First-principles data

[r2SCAN+U] Y2Mn3O6 (#12): ΔHf = -2.8 eV/atom
[DFT-HSE06] melilite-type Sm2Be2SiO7: ΔHf = -3.3 eV/atom
[r2SCAN+U] WMoCl6 (C2): ΔHf = -1.2 eV/atom
[DFT-r2SCAN] Co6PdPt (#225): ΔHf = 0.0 eV/atom
[DFT-r2SCAN] YZrO2N (R3m): ΔHf = -3.1 eV/atom
[DFT-r2SCAN] TaOCl2 (tantalum oxide dichloride) (#191): ΔHf = -2.0 eV/atom; vs experiment: TaOCl2 (phase not stated): formation enthalpy = -188 kcal/mol
[DFT-r2SCAN] La2Pd2Cu15 (#166): ΔHf = -0.2 eV/atom
[DFT-r2SCAN] AgScS2 (#166): ΔHf = -1.4 eV/atom
[r2SCAN+rVV10] La5C2I9 (#45): ΔHf = -1.5 eV/atom
[DFT-r2SCAN] La2SbAsTe (#129): ΔHf = -1.6 eV/atom
[DFT-r2SCAN] La2PtSi2 (#12): ΔHf = -1.1 eV/atom
[DFT-r2SCAN] Na2CoVO4 (#7): ΔHf = -2.0 eV/atom
[DFT-PBE] Fe2P-type titanium dioxide: ΔHf = -2.7 eV/atom; vs experiment: TiO2 (P42/mnm): formation enthalpy = -943.9 kJ/mol (298 K, CODATA review of thermochemical data)
[DFT-r2SCAN] Ti2NiPt (#225): ΔHf = -0.6 eV/atom
[DFT-r2SCAN] KRuO3 (#227): ΔHf = -1.4 eV/atom
[rev-vdW-DF2] HgHCl (P4/nmm): ΔHf = -0.3 eV/atom